Computed values

C1 Si1 (Pm, no. 6) / GFN1-xTB (tight binding) / volume: 11.5 Å³ per atom; vs experiment: C1 Si1 (R3m): volume 10.33 Å³/atom (diffraction)
MgZn3S4 (Pmn21) / GGA-PBEsol / volume: 20.0 Å³ per atom
ordered W0.5Mo0.5 (Cmme, no. 67) / SevenNet-0 (machine-learned potential) / volume: 16.1 Å³ per atom
Sr2MgWO6 (Fm-3m) / GGA-PBE / volume: 12.7 Å³ per atom
Sn2SSe (R-3m) / GGA-PBEsol / volume: 24.8 Å³ per atom
As1 Ga3 Sb2 (I-4m2, no. 119), -3% biaxial strain in the (001) plane / DFT-LDA / volume: 25.0 Å³ per atom
C1 Ge1 Ni1 (F-43m, no. 216) / BLYP / volume: 13.0 Å³ per atom
ordered InP0.8Sb0.2 (R3m, no. 160), -1% biaxial strain in the (0001) plane / PET-OMat-S (machine-learned potential) / volume: 27.9 Å³ per atom
cubic ZnS, +3% biaxial strain in the (001) plane / PBE+D3 / volume: 20.0 Å³ per atom; vs experiment: unstrained ZnS (F-43m): volume 19.09 Å³/atom (diffraction)
ZnSnO3 (P2/c) / r²SCAN / volume: 11.1 Å³ per atom
K4 S4 Sn1 (P-43m, no. 215), +0.75% biaxial strain in the (001) plane / PET-MAD-S 1.6 (machine-learned potential) / volume: 30.7 Å³ per atom
MnP-type NiSi (Pnma) / PET-OMAD-S (machine-learned potential) / volume: 11.8 Å³ per atom; vs experiment: volume 12.10 Å³/atom (diffraction)
Ag1 As1 Cl1 In1 (P3m1, no. 156), +1% biaxial strain in the (0001) plane / PET-MAD-S 1.6 (machine-learned potential) / volume: 28.3 Å³ per atom
Cl5 Li2 Lu1 (I4/m, no. 87), -1.5% uniaxial strain along [110] / MACE-MPA-0+D3(BJ) (machine-learned potential) / volume: 23.2 Å³ per atom
Ge1 Sb1 (Pm-3m, no. 221) / GGA-PBE / volume: 23.0 Å³ per atom
SrPbTi2O6 (P4/mmm), +2% biaxial strain in the (001) plane / DFT-LDA / volume: 12.0 Å³ per atom